Calculated properties

1. Ta<sub>2</sub>CaO<sub>6</sub> (space group Pnma): PBE0 (remark: of the electrons alone, at long wavelengths) refr. index 2.05, birefringence 0.151
2. zincblende GaSb, at the r2SCAN+rVV10 geometry: r²SCAN+rVV10 with independent particles and HSE06's gap (remark: at long wavelengths) refr. index 3.70, birefringence 0.000; vs observed: refractive index = 3.82 (zincblende, 298 K)
3. CaF2 (space group Fm-3m): HSE06+D3 (remark: of the electrons alone, at long wavelengths) refr. index 1.46, birefringence 0.000; vs observed: refractive index = 1.434 (fluorspar, at 589 nm); CaF2 (Fm-3m): size of the birefringence = 0.0025 (evaporated film, from columnar microstructure, optic axis normal to film)
4. columbite Nb<sub>2</sub>MnO<sub>6</sub>, single point on the r2SCAN geometry: hybrid DFT (HSE06) (remark: on the structure from r²SCAN, of the electrons alone, at long wavelengths) refr. index 2.22, birefringence 0.107
5. Nb<sub>2</sub>MgO<sub>6</sub> (space group Pbcn): B3LYP (remark: of the electrons alone, at long wavelengths) refr. index 2.07, birefringence 0.174
6. CaNb2O6 (space group Pbcn): revPBE+D3 (remark: of the electrons alone, at long wavelengths) refr. index 2.16, birefringence 0.138; vs observed: refractive index = 2.07 (along a, alpha index)
7. cubic In<sub>2</sub>O<sub>3</sub>: DFT (LDA) (remark: of the electrons alone, at long wavelengths) refr. index 2.19, birefringence 0.000; vs observed: refractive index = 2.08 (cubic, Tl2O3 type, at 589.3 nm)
8. sapphire (Al<sub>2</sub>O<sub>3</sub>): HSEsol (remark: of the electrons alone, at long wavelengths) refr. index 1.75, birefringence 0.00800; vs observed: refractive index = 1.76 (sapphire, birefringent), size of the birefringence = 0.0081 (sapphire, single crystal, at 600 nm)
9. bismutocolumbite (NbBiO<sub>4</sub>): r²SCAN+D3 (remark: of the electrons alone, at long wavelengths) refr. index 2.37, birefringence 0.0901
10. triclinic MoZnO<sub>4</sub>: revPBE (remark: of the electrons alone, at long wavelengths) refr. index 1.87, birefringence 0.0934
11. Nb<sub>2</sub>Mg<sub>4</sub>O<sub>9</sub> (space group P-3c1): PBE+D3 (remark: of the electrons alone, at long wavelengths) refr. index 2.01, birefringence 0.0208
12. orthorhombic GeSe, at the r2SCAN+rVV10 geometry: r²SCAN+rVV10 with independent particles and HSE06's gap (remark: at long wavelengths) refr. index 3.52, birefringence 0.0919; vs observed: refractive index = 4.25 (at 589 nm)
13. rutile SnO<sub>2</sub> (space group P4<sub>2</sub>/mnm), single point on the r2SCAN geometry: r²SCAN with independent particles and G0W0's gap, at 589 nm refr. index 1.94, birefringence 0.0747; vs observed: refractive index = 1.997 (at 589 nm), size of the birefringence = 0.096 (cassiterite, at 589 nm, mean value, natural mineral)
14. fergusonite NbLaO<sub>4</sub> (space group C2/c): hybrid DFT (HSE06) (remark: of the electrons alone, at long wavelengths) refr. index 2.01, birefringence 0.0453; vs observed: refractive index = 2.2 (at 589 nm, greatest principal value)
15. β-Ga<sub>2</sub>O<sub>3</sub> (space group C2/m): DFT (LDA) (remark: of the electrons alone, at long wavelengths) refr. index 2.02, birefringence 0.0270; vs observed: refractive index = 1.93
16. TiLi<sub>2</sub>GeO<sub>5</sub> (space group P4/nmm): revPBE (remark: of the electrons alone, at long wavelengths) refr. index 1.90, birefringence 0.125
17. Bi2ZnB2O7 (space group Pba2): hybrid DFT (HSE06) (remark: of the electrons alone, at long wavelengths) refr. index 2.00, birefringence 0.0680
18. Ba<sub>4</sub>NaSb<sub>3</sub>O<sub>12</sub> (space group Im-3m): B3LYP (remark: of the electrons alone, at long wavelengths) refr. index 1.95, birefringence 0.000
19. B1 LiF: BLYP (remark: of the electrons alone, at long wavelengths) refr. index 1.42, birefringence 0.000; vs observed: refractive index = 1.392 (single crystal, visible)
20. rocksalt NiO: DFT (PBEsol) (remark: of the electrons alone, at long wavelengths) refr. index 4.73, birefringence 0.000; vs observed: refractive index = 2.37 (293 K), size of the birefringence = 0.003 (at 590 nm, thin layer, single antiferromagnetic domain below Néel temperature, optic axis [111], approximate)
21. orthorhombic Sb<sub>2</sub>Se<sub>3</sub>, geometry optimized at the r²SCAN-D4 level: DFT (r2SCAN) (remark: of the electrons alone, at long wavelengths) refr. index 3.81, birefringence 1.12; vs observed: refractive index = 4.05 (at 1550 nm, crystalline state, ellipsometry)
22. PbO (space group P4/nmm): revPBE (remark: it relaxed far from the starting structure; of the electrons alone, at long wavelengths) refr. index 1.80, birefringence 0.421; vs observed: refractive index = 2.665 (litharge), size of the birefringence = 0.13 (litharge, at 671 nm, ordinary minus extraordinary index, Li light)
23. KTA (KTiO<sub>5</sub>As): DFT (r2SCAN) (remark: of the electrons alone, at long wavelengths) refr. index 1.87, birefringence 0.113; vs observed: size of the birefringence = 0.0863 (at 1064 nm)
24. rhombohedral KIO<sub>3</sub>: BLYP (remark: of the electrons alone, at long wavelengths) refr. index 1.77, birefringence 0.117; vs observed: KIO3 (monoclinic): refractive index = 1.828 (single crystal, at 589 nm, middle principal value)